First-principles data

crystal & space group & system & method & remark & result & expt. \\
\hline
SrTiO$_3$ & P4mm & under 15 GPa pressure & LAK & - & volume 11.4 Å³/atom & SrTiO3 (Pm-3m) at ambient pressure: volume = 11.85 Å³/atom (diffraction) \\
MnAu2 & I4/mmm & - & LDA & - & magnetic moment 1.32 μB/atom & saturation moment per atom = 1.16 μB (tetragonal, in a saturating field, field-induced ferromagnetic state, extrapolated to infinite field and 0 K, magnetization) \\
SiO$_2$ & I4$_1$/amd & -1.6% uniaxial strain parallel to [100] & HSE06@PBE & - & computed band gap 7.96 eV & unstrained SiO2 (phase not stated): band gap = 8.6 eV (bulk) \\
SnSiO$_4$ & Pmn2$_1$ & ε$_{biax}$ = +2.4% in the (001) plane & PET-MAD-S 1.6 (machine-learned potential) & - & volume 10.1 Å³/atom & - \\
InGa$_4$Sb$_5$ & R3m & - & PET-OMAD-S (machine-learned potential) & - & volume 29.7 Å³/atom & - \\
Na$_2$TaNbSe$_6$ & R3 & - & r2SCAN & - & volume 24.8 Å³/atom & - \\
Y$_2$ScInN$_4$ & Cm & +2% (001) biaxial strain, out-of-plane dimension fixed & PBEsol & - & lowest optical phonon at the zone centre (negative if imaginary) 90.31 cm⁻¹ & - \\
GeCuTe2 & P4/mmm & - & PBE & doubtful: it includes the strain energy of another functional's geometry & formation energy 0.06 eV/atom & - \\
Si$_8$C$_3$Ge$_5$ & Pm & under 4 GPa pressure & r2SCAN & - & density of states within about 0.4 eV of the Fermi level 0.114 states/eV per atom & - \\
Ni$_2$CuSn & F$\bar{4}$3m & under 4 GPa pressure & PBE & - & density of states within about 0.2 eV of the Fermi level 0.557 states/eV per atom; mean Fermi velocity 6.151 10⁵ m/s & - \\
Sr4Bi2O & I4/mmm & - & r2SCANh & - & computed band gap 1.73 eV & - \\
LiNaO & P4/nmm & - & PBEsol & - & computed band gap 3.36 eV & - \\
Cr$_4$S$_3$OBr$_4$ & - & isolated sheet, biaxially strained in plane by +2% & LDA & - & magnetic moment 1.00 μB/atom & - \\
TiNbCo$_6$ & P$\bar{6}$m2 & - & r2SCAN & doubtful & computed band gap 0.00 eV & - \\
In$_2$Ga$_5$As$_7$ & R3m & ε$_{biax}$ = +1% in the (0001) plane & PBE & - & volume 25.8 Å³/atom & - \\
Cu$_4$InGa$_3$O$_8$ & P$\bar{3}$m1 & ε$_{biax}$ = -2% in the (10$\bar{1}$0) plane & PBEsol & - & electron effective mass 0.57 m_e & - \\
In$_4$B$_2$NSb$_5$ & P3m1 & - & PBEsol & - & density 6.576 g/cm³; mean distance to the nearest neighbour 2.445 Å; lattice constant a 3.466 Å; lattice constant c 26.80 Å; mean distance from the B site to its first shell of neighbours 2.044 Å & - \\
TiIn & P-6m2 & - & MACE-MPA-0 (machine-learned potential) & - & formation energy -0.02 eV/atom & - \\
ZrTi3Nb2N6 & P4/mmm & - & PBEsol & - & density of states within about 0.4 eV of the Fermi level 0.426 states/eV per atom & - \\
Au$_4$InAg & R3 & ε$_{biax}$ = +2% in the (0001) plane & SevenNet-l3i5 (machine-learned potential) & - & volume 18.9 Å³/atom & - \\
14H-SiC & - & under 2.5 GPa pressure & PBEsol & - & change in volume -1.094 % & - \\
Ru$_4$GeSi$_3$ & R3 & +0.75% uniaxial strain parallel to [0001] & PBE & - & volume 13.7 Å³/atom & - \\
K$_2$NaCl$_3$ & P$\bar{3}$m1 & ε$_{biax}$ = -1.5% in the (0001) plane & PBE & - & volume 28.3 Å³/atom & - \\
LiInTe$_2$ & Imma & - & PBEsol & - & elastic Debye temperature 179.9 K & - \\
tetragonal TiH$_2$ & - & ε$_{biax}$ = +0.8% in the (001) plane & PET-OMAD-S (machine-learned potential) & without LO-TO splitting & highest zone-center phonon 1345 cm-1 & - \\
YScH6O6 & P-6 & - & HSE06 & - & computed band gap 5.96 eV & - \\
Al$_4$SbAs$_3$ & P$\bar{4}$3m & +1.5% uniaxial strain parallel to [001] & CHGNet 0.3.0+D3(BJ) (machine-learned potential) & - & volume 23.8 Å³/atom & - \\
RhAl & P3m1 & - & r2SCAN & - & density of states within about 0.2 eV of the Fermi level 0.642 states/eV per atom; mean Fermi velocity 5.131 10⁵ m/s; shear modulus (Hill average) 68.87 GPa; Young's modulus (Hill average) 180.6 GPa; elastic constant C11 269.3 GPa; elastic constant C12 98.33 GPa & - \\
defect chalcopyrite CdAl$_2$S$_4$ & - & - & r2SCAN & - & electron effective mass 0.29 m_e & - \\
MgFeClBr$_3$ & - & isolated sheet, uniaxial ΔL/L$_0$ = +2% along the in-plane direction orthogonal to a shortest lattice vector & PBEsol & - & magnetic moment 0.67 μB/atom & - \\
Ge$_4$SnC$_3$ & P3m1 & - & PBE & - & density of states within about 0.2 eV of the Fermi level 0.224 states/eV per atom & - \\
MgAg2 & Cmcm & - & r2SCAN & - & density of states within about 0.4 eV of the Fermi level 0.297 states/eV per atom & - \\